First-principles data

WC gives the (110) surface plane of In2Ti2O7 in C2/m, no. 12 (10.4 Å thick film) an ionisation energy of 6.96 eV.

HISS predicts that Mg2RhAl3 in R-3m has a bulk modulus of 101 GPa.

HSE06 gives a Co substitutional on Ni in wolframite-type nickel(II) molybdate (on 1 of 4 sublattice sites) (remark: not the ground state) a calculated largest energy gap near the Fermi level of 2.582 eV, a calculated energy gap between occupied and unoccupied states of 2.582 eV, a net spin magnetic moment per cell of 9 μB and a highest spin magnetic moment among all atomic sites of 2.656 μB. Experiment gives undoped NiMoO4 (P2/c) a band gap of 1.7 eV (polycrystal, 295 K, optical reflectance edge).

r²SCAN predicts that neutral Al on the Cu site in Ru2PtCuAl2 in Cmmm, no. 65 (24 atoms per supercell) has an electronic DOS in a window of about ±0.4 eV centered on the Fermi energy of 0.636 states/eV per atom.